Formula & Space group & Case & Functional & Remark & Result & measured \\
\hline
B3 aluminium arsenide & - & - & LDA & - & volume 22.3 Å³ per atom & volume 22.67 Å³/atom (diffraction) \\
(001)-oriented Al2Ga surface & I4/mmm & film 17.6 angstroms in thickness & GGA-PBE & - & surface energy 0.92 J/m² & - \\
Cd3SSeTe & Cm & - & Stillinger-Weber (force field) & - & volume 28.6 Å³ per atom & - \\
NaH6Al3Se2O14 & R-3m & neutral native Se interstitial, supercell size: 26 atoms & MS2 & - & calculated widest gap near the Fermi level 2.335 eV; calculated gap between filled and empty levels 2.335 eV & - \\
ZrGeO4 (zirconium orthogermanate) & Cmmm & - & GGA-PBEsol & without LO-TO splitting & highest zone-center phonon frequency 781 cm⁻¹ & ZrGeO4 (I41/a): highest zone-centre phonon 802 cm⁻¹ (powder, Raman spectroscopy) \\
(010)-oriented PtHfSi surface & Pnma & film 3.9 angstroms in thickness & GGA-PBE & - & work function 4.50 eV & - \\
ordered CuIn0.5Ga0.5Se2 & I-42m & - & LDA & - & volume 22.3 Å³ per atom & - \\
KSrCO3F & P-6m2 & (11-20) surface, 5.2 Å film & SevenNet-l3i5+D3(BJ) (machine-learned potential) & - & surface energy 0.55 J/m² & - \\